rev-vdW-DF2 gives a nanosheet of B2O3 (space group #167) (4-layer stack) an electron affinity (EA) of 2.64 eV. DFT (PBEsol) predicts that TiMoSi2 (space group #11) has a unit-cell parameter a of 4.829 Å, a unit-cell parameter b of 3.979 Å, a lattice parameter c of 5.896 Å, a ρ of 5.863 g/cm^3, an average nearest-neighbour interatomic distance of 2.505 Å and a lattice parameter β (conventional cell) of 91.36 deg. DFT (PBEsol) predicts that the (111) facet of AuBi2 (space group #225) (8.2 Å thick film) (remark: doubtful: it includes the strain energy of another functional's geometry) has a surface energy γ of 0.55 J/m2. Experimentally, Ti (P63/mmc) has a mean surface energy of 1.7 J/m². DFT (PBE) gives the (11-20) surface of α-Ti (space group P63/mmc) (8.8 Å film) a surface energy γ of 1.88 J/m2. As measured, GaAlO3 (alloy, R-3c) has a band gap of 6.45 eV (film, XPS energy-loss onset). PBE+D3(BJ) gives β-GaAlO3 (space group C2/m) a calculated minimum direct energy gap of 3.091 eV. GLLB-SC gives Ge2Si (space group C2/m) a calculated minimum direct energy gap of 1.177 eV. Experimentally, TiAg (P4/mmm) has a volume of 17.17 Å³/atom (diffraction). PET-MAD-S 1.6 (machine-learned potential) gives TiAg (space group #12) an average volume per atom of 17.0 Å³ per atom. PET-OMat-S (machine-learned potential) gives an Al atom occupying a Hg lattice site (Al_Hg) in stannite Cu2HgGeS4 (space group #121) ((001)-oriented, in-plane biaxial strain of +1.5%, 1 of 4 sites doped) a substitution energy E_sub of -1.28 eV. r2SCAN+rVV10 predicts that neutral F in an interstitial position (F_i) in Bi2GeO5 (space group #36) (32-atom simulation cell, with respect to the elemental phases) (remark: doubtful: it includes the strain energy of another functional's geometry) has an E_form of -1.02 eV. DFT (PBE) gives LaNiZn (space group #189) an enthalpy of formation of -0.39 eV/atom. MACE-MPA-0 (machine-learned potential) gives a neutral P-on-N antisite in B2NP (space group P3m1) (36-atom cell, from the pure elements) an E_form of 1.08 eV. DFT (PBE) gives ordered Sn0.4Ge0.6Se0.2Te0.8 (space group #8) (remark: doubtful: the gap is so narrow that the bands may be inverted) an electron band mass of 0.17 mₑ. Experimentally, Ta2O5 (Amm2) has a band gap of 4.0 eV (powder, diffuse reflectance). DFT-LDA predicts that Ta2O5 (space group #65) has a calculated band gap E_g of 2.07 eV. DFT (PBEsol) predicts that a C atom occupying a N lattice site (C_N) in Sr2NCl (space group #166) ((0001)-oriented, in-plane biaxial strain of +1%, 1 of 7 sites doped) has a substitution energy E_sub of 3.99 eV. MACE-MPA-0 (machine-learned potential) predicts that LaYO3 (space group #11) has an enthalpy of formation of -3.61 eV/atom. DFT-LDA predicts that TiWN2 (space group #44) has an average DOS within approximately ±0.4 eV of the Fermi level of 0.098 states/eV per atom. GFN1-xTB (tight binding) predicts that a Mo atom occupying a Nb lattice site (Mo_Nb) (next to 6 S) in NbSSe (space group #187) (substituted fraction x = 1/8) has an average DOS within approximately ±0.4 eV of the Fermi level of 0.924 states/eV per atom. PBE+D3(BJ) predicts that As2Se3 (space group #12) has a mean interlayer d-spacing of 6.564 Å. PET-MAD-S 1.6 (machine-learned potential) gives ordered LaMg3.5Cd0.5 (space group #21) (remark: doubtful: it relaxed to a cell whose proportions differ from the given one's by over 8%) a highest Gamma-point phonon wavenumber of the calculated cell of 320.5 cm^-1 and a LaCd4–LaMg4 mixing energy (I4/mmm endmembers as reference) of -9.042 meV per atom. In the lab, IrGa (Pm-3m) shows a = 3.004 Å (diffraction). DFT (PBEsol) predicts that B2 IrGa has a unit-cell parameter a of 3.021 Å, a ρ of 15.77 g/cm^3, an average nearest-neighbour interatomic distance of 2.617 Å and a mean separation ⟨d⟩ between gallium and its 8 closest neighbors of 2.617 Å. DFT-LDA gives a Zn atom occupying a Ga lattice site (Zn_Ga) (site 2 of 5) in Ga5AlAs6 (space group #156) (substituted fraction x = 1/15) (remark: doubtful: it includes the strain energy of another functional's geometry) a substitution energy E_sub of 0.65 eV. PET-MAD-S 1.6+D3(BJ) (machine-learned potential) gives TiPtSi (space group #62) an average volume per atom of 14.5 Å³ per atom. DFT (PBEsol) gives Ta substituting for Zr in ZrAl3 (space group C2/m) (1 in 8) a substitution energy E_sub of 1.11 eV. WC gives FePdNi (space group Imm2) a calculated band gap E_g of 0.00 eV. DFT (PBE) predicts that In substituting for Si in Ge5Si (space group Cm) (under +1.5% of biaxial strain in the (11-20) plane ({110} on the underlying cubic axes), 1 in 4) has a substitution energy E_sub of 0.52 eV. Experimentally, Al3GaO6 (alloy, R-3c) has a band gap of 7.88 eV (film, XPS energy-loss onset). DFT (PBEsol) gives Zr substituting for Ga in Al3GaO6 (space group R3) (1 in 4) (remark: doubtful: the moment doesn't fit the electron count, so bands are partly filled on this k-mesh) a calculated widest DOS gap near the Fermi level E_F of 4.630 eV and a calculated gap between the highest occupied and lowest unoccupied levels of 0.000 eV. In experiments on GaSe (R3m), the band gap is 3.5 eV (film, doped, 1 layer, 77 K, Scanning tunnelling spectroscopy). HSE06@PBE predicts that a nanosheet of 3R-GaSe (3-layer stack) has a calculated band gap E_g of 2.13 eV. r2SCAN+D3(BJ) predicts that ordered InTe0.25Se0.25S0.5 (space group #6) has a mean interlayer d-spacing of 8.466 Å. RPBE predicts that the (100) facet of CaMnSi (space group #129) (9.8 Å thick film) has a net magnetic moment μ of 0.80 Bohr magnetons per atom. PBE+U predicts that the (010) facet of ScCu3In2O6 (space group #12) (14.8 Å thick film) has an E_vac − E_VBM of 4.38 eV. DFT (PBE) gives Hf2Nb4B2C3 (space group #5) a ρ of 9.053 g/cm^3, an average nearest-neighbour interatomic distance of 2.209 Å, a unit-cell parameter a of 5.660 Å, a unit-cell parameter b of 9.669 Å, a lattice parameter c of 5.605 Å and a lattice parameter β (conventional cell) of 109.9 deg. r2SCAN meta-GGA predicts that the (001) facet of PdSn4 (space group #68) (12.8 Å thick film) (remark: doubtful: it includes the strain energy of another functional's geometry) has a surface energy γ of 0.66 J/m2.